r2SCAN meta-GGA predicts that rhombohedral GeC (space group R-3m) ((0001) plane strained biaxially by -1.5%) has a volume of 12.0 Å³ per atom.
HSE06 hybrid DFT gives rhombohedral Ti2AlC (space group R-3m) ((11-20) plane strained biaxially by -1.5%) a volume of 13.4 Å³ per atom.
HSEsol gives monoclinic Sr2MnMgO2Se2 (space group Cm) a volume of 21.0 Å³ per atom.
HSE06 hybrid DFT predicts that InAl2P3 (space group Imm2) (at 2 GPa) has a theoretical band gap of 2.19 eV.
DFT (PBEsol) predicts that FrCdI2Cl (space group P4/mmm) has an energy of formation of -1.21 eV per atom.
DFT (PBEsol) predicts that tetragonal ZrTa2Mo (space group P4/mmm) has a density of states within about 0.2 eV of the Fermi level of 1.212 states/eV per atom, a mean Fermi velocity of 4.036 10⁵ m/s, a shear modulus (Hill average) of 42.89 GPa, a Young's modulus (Hill average) of 118.7 GPa, an elastic constant C11 of 285.4 GPa and an elastic constant C12 of 128.9 GPa.
DFT (PBEsol) gives hexagonal NbRuB (space group P-62m) a volume of 12.0 Å³ per atom.
CHGNet 0.3.0 (machine-learned potential) predicts that cubic Mn2CoIn (space group F-43m) ((111) plane strained biaxially by -1.5%) (remark: not the ground state; without LO-TO splitting) has a top optical phonon of 207 cm⁻¹.
vdW-DF-C09 predicts that hcp Au (space group P63/mmc) (remark: without LO-TO splitting) has a top optical phonon of 165 cm⁻¹.
PBEsol+SOC gives hexagonal HfVCS (space group P-6m2) (remark: doubtful: it includes the strain energy of another functional's geometry) an energy of formation of -1.09 eV per atom.
PET-MAD-S 1.6 (machine-learned potential) predicts that ZrPtGa (space group P63/mmc) (-0.75% uniaxial strain along [11-20]) has a volume of 17.2 Å³ per atom.
optPBE-vdW predicts that Kr (space group Pm-3n) (at 6 GPa) has a volume of 31.7 Å³ per atom.
r2SCAN+SOC predicts that orthorhombic MgRhCuGa (space group Pmmm) has an energy of formation of -0.40 eV per atom.
HISS+SOC gives orthorhombic LiGaSeS (space group I212121) a volume of 21.3 Å³ per atom.
optPBE-vdW predicts that trigonal InGa5P3Bi3 (space group P3m1) has a density of states within about 0.4 eV of the Fermi level of 0.220 states/eV per atom.
HSEsol+SOC gives orthorhombic Pt2InZn (space group Pmmm) a theoretical band gap of 0.00 eV.
r2SCAN meta-GGA gives rhombohedral In2Al5As6Sb (space group R3m) ((0001) plane strained biaxially by -1.5%) a lattice constant a of 4.076 Å, a lattice constant c of 72.00 Å, a density of 4.500 g/cm³, a mean distance to the nearest neighbour of 2.495 Å, a shortest distance from Sb to its first shell of neighbours of 2.637 Å and a longest distance from Sb to its first shell of neighbours of 2.693 Å.
PET-OMat-S+D3(BJ) (machine-learned potential) predicts that Cd3Zn5S5Se3 (space group P3m1) has a lowest optical phonon at the zone centre (negative if imaginary) of 22.79 cm⁻¹.
HSEsol gives YCuGa5 (space group P4/mmm) a theoretical band gap of 0.00 eV.
DFT (PBEsol) gives hexagonal LaZnAs (space group P63/mmc) a lowest optical phonon at the zone centre (negative if imaginary) of 30.57 cm⁻¹.
HSE06 hybrid DFT predicts that 4H-SiC (+3% shear, axes [0001] and [1-100]) has a theoretical smallest direct gap of 4.329 eV, an energy relative to the unstrained cell of 4.939 meV/atom and a shear stress of 5.122 GPa. When unstrained SiC (cubic, F-43m) is measured, the smallest direct gap is 6.0 eV (300 K).
r2SCAN+SOC gives tetragonal CaMg3La2 (space group P4/mmm) (at the lattice parameters of SrMg3La2) a theoretical band gap of 0.00 eV.
HSE06 hybrid DFT predicts that L10 AuCu ([100] axis strained uniaxially by -2%) has a theoretical band gap of 0.00 eV.
HSE06 hybrid DFT predicts that monoclinic Cu2ZrSeS2 (space group Cm) has a mean distance from S to its 4 nearest neighbours of 2.436 Å and a mean distance from Se to its 4 nearest neighbours of 2.565 Å.
r2SCAN meta-GGA gives rhombohedral Ga2O3 (space group R3m) a theoretical smallest direct gap of 2.623 eV. Experiment gives Ga2O3 (β, C2/m) a smallest direct gap of 4.9 eV (ARPES).
HISS predicts that Mg3Zn4O7 (space group R3m) (+1% biaxial strain in the (0001) plane) has a theoretical smallest direct gap of 3.875 eV.
DFT (PBEsol) gives trigonal PtCu2 (space group P-3m1) a lowest optical phonon at the zone centre (negative if imaginary) of 82.71 cm⁻¹.
GFN1-xTB (tight binding) gives rhombohedral SiGe3 (space group R-3m) a lowest optical phonon at the zone centre (negative if imaginary) of 46.03 cm⁻¹.
SCAN0 predicts that RbPCl3F (space group P1) has a theoretical smallest direct gap of 5.829 eV.
DFT (PBEsol) predicts that rhombohedral MgLa2HfO6 (space group R3) has a lowest optical phonon at the zone centre (negative if imaginary) of 25.39 cm⁻¹, a mean electronic relative permittivity of 4.767, a long-wavelength refractive index (mean over directions) of 2.183 and a birefringence (extraordinary less ordinary index) of -0.091.
evGW@r2SCAN gives Ga2AlN3 (space group I-4m2) (at 10 GPa) a theoretical smallest direct gap of 4.819 eV. When Ga2AlN3 (alloy, P63mc) is measured, the band gap is 4.09 eV (film, photoluminescence peak).
DFT (PBEsol) gives MnAg2 (space group P4/nmm) (remark: not the ground state; doubtful) a spin polarisation near the Fermi level of 28.23 %.